compound	space group	system	experiment	functional	remark	result
triclinic As3Li4MnO12V	P1, No. 1	-	-	PET-OMat-S (machine-learned potential)	-	lowest optical phonon at the zone centre (negative if imaginary) 70.79 cm⁻¹
tetragonal Ca2O5Ti2	P4/mmm, No. 123	-	-	LAK	-	density of states within about 0.2 eV of the Fermi level 0.212 states/eV per atom
trigonal MgPb2Te6Zn3	P3m1, No. 156	constrained to the MgHg2Zn3Te6 lattice	-	HLE16	-	calculated smallest direct gap 1.445 eV
cubic MgPb3Se4	P-43m, No. 215	-	-	LDA (VWN)	-	calculated band gap 0.67 eV
Cs2AuRhF6	Fm-3m	-	-	DFT (PBEsol)	-	median energy of the optical transitions 3.138 eV
orthorhombic Ag3Rh3Ru2	Pmm2, No. 25	-	-	DFT (PBEsol)	-	volume 14.6 Å³ per atom
trigonal AgAl6Co2Cu	P3m1, No. 156	P = 6 GPa	-	HSE06 hybrid DFT	-	density of states within about 0.2 eV of the Fermi level 0.244 states/eV per atom
monoclinic CsHSi	P21/m, No. 11	-	-	DFT (PBEsol)	doubtful	mean electronic relative permittivity 7.714; long-wavelength refractive index (mean over directions) 2.777
In4Al3P5Bi2	R3m	on the lattice of In4Ga3P5Bi2	-	AM05	-	density of states within about 0.4 eV of the Fermi level 0.337 states/eV per atom
La5Ga4	C2/m	on the lattice of La5Si4	-	HISS	-	density of states within about 0.2 eV of the Fermi level 0.600 states/eV per atom
orthorhombic GeV3	Cmcm, No. 63	-	-	r2SCAN meta-GGA	-	density of states within about 0.2 eV of the Fermi level 0.678 states/eV per atom; shear modulus (Hill average) 78.52 GPa; Young's modulus (Hill average) 207.5 GPa; Poisson's ratio (Hill average) 0.321; longitudinal speed of sound in a polycrystal 6.518 km/s; transverse speed of sound in a polycrystal 3.345 km/s
tetragonal Pb3Se2SnTe2	P4/mmm, No. 123	-1.5% [110] uniaxial strain	-	PET-OMat-S (machine-learned potential)	-	volume 31.8 Å³ per atom
trigonal Cl6NaSbSr	P312, No. 149	-	-	HLE17	-	calculated smallest direct gap 3.981 eV
rhombohedral AlIn6Sb7	R3m, No. 160	-2% [0001] uniaxial strain	-	PET-OMAD-S (machine-learned potential)	-	energy relative to the unstrained cell 3.033 meV/atom; uniaxial stress, positive in tension -1.372 GPa
Sc2FeIn4Sn2	I4/mmm	-	-	r2SCAN meta-GGA	-	bulk modulus 75 GPa
hexagonal RbSe4TlY2	P-6m2, No. 187	biaxially strained by +2% in the (11-20) plane	-	DFT-LDA	-	calculated band gap 1.66 eV
trigonal Se6SnTiZr	P312, No. 149	-	-	PBEsol0	-	calculated smallest direct gap 1.331 eV
Cu3TaS3Te	R3m	-2% uniaxial strain along [1-100]	-	HSE06 hybrid DFT	-	lattice constant c 9.509 Å; density 5.468 g/cm³; mean distance to the nearest neighbour 2.354 Å; shortest distance from Te to its first shell of neighbours 2.622 Å; longest distance from Te to its first shell of neighbours 2.636 Å; mean transverse strain 0.560 %
orthorhombic S3Sn4Te	Amm2, No. 38	biaxially strained by +1.6% in the (100) plane	-	r2SCAN meta-GGA	-	volume 27.8 Å³ per atom
trigonal Cl6CrCuRb2	P-3m1, No. 164	uud state	-	LDA (VWN)+U	-	net magnetic moment 0.10 μB per atom
monoclinic Ru2Sc3Zn4	C2/m, No. 12	-	-	HSE06 hybrid DFT	-	density of states within about 0.2 eV of the Fermi level 0.310 states/eV per atom
orthorhombic Al4CoIrRh	Amm2, No. 38	+2% (001) biaxial strain, out-of-plane dimension fixed	-	DFT (PBEsol)	-	density of states within about 0.2 eV of the Fermi level 0.466 states/eV per atom; energy relative to the unstrained cell 13.89 meV/atom; mean in-plane stress, positive in tension 7.478 GPa
monoclinic Cd2LuO2P2Y	P2/m, No. 10	-	-	HSE06 hybrid DFT	-	onset of strong absorption (10 per μm) 3.233 eV; reflectance at 589 nm 25.68 %; refractive index at 589 nm 3.055; extinction coefficient at 589 nm 0.016; refractive index at 193 nm 1.437; extinction coefficient at 193 nm 2.267
monoclinic C10H10F6ClN2P	C2/m, No. 12	-	-	rVV10	-	volume 11.4 Å³ per atom
tetragonal CGe	P-4m2, No. 115	-	-	LAK	-	formation energy 1.12 eV per atom
rhombohedral CuLaO3	-	biaxially strained by +1% in the (0001) plane	unstrained CuLaO3 (R-3c): volume 11.54 Å³/atom (diffraction)	SevenNet-0 (machine-learned potential)	-	volume 11.9 Å³ per atom
PbO2	Pnma	-	PbO2 (plattnerite, P42/mnm): formation enthalpy -0.9584 eV/atom (298.15 K)	LAK	doubtful: it includes the strain energy of another functional's geometry	formation energy -1.02 eV per atom
rhombohedral BaBi2HfO6	R3, No. 146	-	-	r2SCAN meta-GGA	-	calculated smallest direct gap 3.429 eV
monoclinic Bi4S3Sc4Se8Te	Pm, No. 6	constrained to the Bi4As4Se8TeS3 lattice	-	HSE06+D3(BJ)	-	calculated smallest direct gap 1.289 eV
tetragonal Ag2AuIn	P4/mmm, No. 123	-	-	r2SCAN meta-GGA	-	volume 18.4 Å³ per atom
Fr3CuAg2Bi2	P-1	P-1 order with 67% unlike pairs	-	PET-MAD-S 1.6 (machine-learned potential)	-	energy relative to the C2/m order with 67% unlike pairs 0.118 meV/atom
Sr4RhAg3	R-3m	-	-	HSE06 hybrid DFT	-	density of states within about 0.2 eV of the Fermi level 0.457 states/eV per atom